| Crystal | Space group | Case | Theory | Remark | Result | experiment |
|---|---|---|---|---|---|---|
| tetragonal Hf1 Ir2 Y1 | P4/mmm | (110)-oriented surface, 6.8 Å film | PET-OMAD-S (machine-learned potential) | - | surface energy per unit area 1.6 J m-2 | - |
| ScInS3 | Cmc21 | sheet, 1 layer | r²SCAN+rVV10 | - | reciprocal of the direction-averaged inverse hole effective mass 0.431 m0 | - |
| CrPd3Au2 | P2/m | Co substituting for Pd (next to 6 Au, 2 Cr and 4 Pd), 1 in 12 | HSE06 | doubtful | substitution energy E_sub -0.1 eV | - |
| LaRu2Ga2B | P4/mmm | Li substituting for Ga, 1 in 8 | PBEsol | - | near-Fermi-level density of states (DOS, window half-width ≈ 0.4 eV) 0.413 states/eV per atom | - |
| YAgPb2S4 | P2/m | - | PBEsol | - | VRH shear modulus G 26.93 GPa; isotropic Young's modulus in the Voigt–Reuss–Hill (VRH) scheme 71.56 GPa; Γ-point frequency of the computational cell's topmost phonon branch 282.3 cm-1; Poisson's ratio (Voigt–Reuss–Hill average) 0.329; polycrystalline longitudinal elastic wave velocity vl 3.977 km s⁻¹; S-wave velocity of the polycrystalline material 2.008 km s⁻¹ | - |
| monoclinic Ge4 Hf1 Mo11 | Cc | far pair | r2SCAN | doubtful | pair binding energy (negative = bound) 0.064 eV | - |
| TiSn4Se10 | - | sheet | HISS | - | ionization energy 6.6 eV | - |
| orthorhombic Al4 Cu1 Pd1 Sc2 | Amm2 | (110)-oriented surface, 8.8 Å film | r²SCAN+rVV10 | - | near-Fermi-level density of states (DOS, window half-width ≈ 0.2 eV) 0.545 states/eV per atom | - |
| rhombohedral hexalithium uranate | R-3m | - | HSEsol | - | calculated smallest direct gap 4.142 eV | - |
| ZrTa2 | P63/mmc | W substituting for Ta (6-fold site), 1 in 24 | r²SCAN+D3(BJ) | - | near-Fermi-level density of states (DOS, window half-width ≈ 0.4 eV) 1.379 states/eV per atom | - |
| tetragonal Ba1 Bi2 Mg2 | I4/mmm | (101)-oriented surface, 8.8 Å film | r2SCAN | - | surface energy per unit area 0.5 J m-2 | - |
| tetragonal Ge1 Nb2 | I4/mcm | neutral interstitial N atom (N_i), 24-atom cell, Nb-rich | HSE06 | doubtful: it includes the strain energy of another functional's geometry | defect formation energy -0.7 eV | - |
| trigonal Cd4 S5 Se1 Zn2 | P3m1 | neutral Cd-site vacancy (V_Cd) (site 2 of 4), 36-atom cell, from the pure elements | LDA | doubtful: it includes the strain energy of another functional's geometry | defect formation energy 4.1 eV | - |
| chalcopyrite zinc tin antimonide | - | - | GAM | - | average volume per atom 35 Å^3/atom | - |
| rhombohedral F12 Pb1 Pt2 Sr1 | R-3m | - | SevenNet-0 (machine-learned potential) | - | formation enthalpy -2.0 eV per atom | - |
| rhombohedral Ni3 Si4 | R-3m | Sn dopant on a Si site (Sn_Si) (6-fold site), 1 in 16 | r2SCAN | - | cell length a 3.643 angstrom; c-axis length 23.85 angstrom; ⟨dNN⟩ (dopant site, 6-fold coordination) 2.569 angstrom; ΔV/V (per-atom volumes) 2.214 % | - |
| monoclinic Br1 Po1 Rh1 | C2/m | - | r²SCAN+rVV10 | - | electron effective mass m* 0.34 m0 | - |
| Cu3Au-type Pt3Sn | - | In dopant on a Pt site (In_Pt), 1 in 24 | PBEsol | - | near-Fermi-level density of states (DOS, window half-width ≈ 0.4 eV) 0.383 states/eV per atom | - |
| rhombohedral Br6 Na3 Sm1 | R-3 | - | PBEsol | - | calculated band gap Eg 0.0 eV | - |
| orthorhombic F18 Ge1 Sn2 Sr3 | Immm | - | PBEsol | - | formation enthalpy -3.1 eV per atom | - |
| tetragonal Ba1 In1 Pd1 Sn2 | I4mm | (100)-oriented surface, 4.8 Å film | PBEsol | doubtful | near-Fermi-level density of states (DOS, window half-width ≈ 0.2 eV) 0.533 states/eV per atom | - |
| tetragonal Cu2 La2 O2 S1 Se1 | P4mm | - | B3PW91 | - | calculated band gap Eg 3.2 eV | - |
| trigonal C1 Hf2 N4 | P-3m1 | (10-11)-oriented surface, 8.5 Å film | PBEsol | - | ionization energy 5.6 eV | - |
| Ni1 Pd1 | - | (11-20)-oriented slab, about 8 Å thick, with Fe for the outermost Pd | HSE06 | - | workfunction 3.8 eV | - |
| Cu1 Hf6 Te2 | - | (10-10)-oriented slab, about 13 Å thick (on the ordered crystal's own axes), with Sn for the outermost Hf | HISS | doubtful: this k-mesh is coarse for a metal | workfunction 4.5 eV | - |
| orthorhombic calcium orthogermanate | Fddd | - | SevenNet-0 (machine-learned potential) | - | VRH shear modulus G 40.65 GPa; isotropic Young's modulus in the Voigt–Reuss–Hill (VRH) scheme 106.3 GPa; Poisson's ratio (Voigt–Reuss–Hill average) 0.308; polycrystalline longitudinal elastic wave velocity vl 6.412 km s⁻¹; S-wave velocity of the polycrystalline material 3.377 km s⁻¹; θD from the mean sound velocity 461.8 K | - |
| monoclinic Ge4 S1 Se3 | Pc | Cl dopant on a Se site (Cl_Se) (site 2 of 3), 1 in 12 | BEEF-vdW | - | calculated max. energy gap near EF 0.734 eV; calculated occupied-unoccupied gap 0.000 eV | GeS0.25Se0.75 (alloy, Pnma): band gap = 1.27 eV (nanostructure, diffuse reflectance) |
| ikunolite (Bi4S3) | R-3m | - | vdW-DF-cx | - | near-Fermi-level density of states (DOS, window half-width ≈ 0.4 eV) 0.197 states/eV per atom | - |
| triclinic Hg1 In6 Te4 | P-1 | - | PBEsol | - | near-Fermi-level density of states (DOS, window half-width ≈ 0.4 eV) 0.356 states/eV per atom; VRH shear modulus G 12.03 GPa; isotropic Young's modulus in the Voigt–Reuss–Hill (VRH) scheme 32.47 GPa; Poisson's ratio (Voigt–Reuss–Hill average) 0.349; polycrystalline longitudinal elastic wave velocity vl 2.709 km s⁻¹; S-wave velocity of the polycrystalline material 1.304 km s⁻¹ | - |
| tetragonal Ag2 Al1 Cu1 Se4 | I-4 | In dopant on a Cu site (In_Cu), 1 in 4 | LDA | doubtful: it includes the strain energy of another functional's geometry | substitution energy E_sub -1.4 eV | - |
| monoclinic Hg2 S3 Se1 Zn2 | Pm | As dopant on a S site (As_S) (site 2 of 3), 1 in 12 | HSE06 | - | calculated max. energy gap near EF 0.974 eV; calculated occupied-unoccupied gap 0.000 eV | - |
| monoclinic O3 Os1 Sr1 | C2/m | (001)-oriented surface, 4.1 Å film | r2SCAN | - | ⟨dNN⟩ 1.954 angstrom; slab thickness d between the centres of the outermost atoms 2.594 angstrom; closest atom–atom distance 1.787 angstrom | - |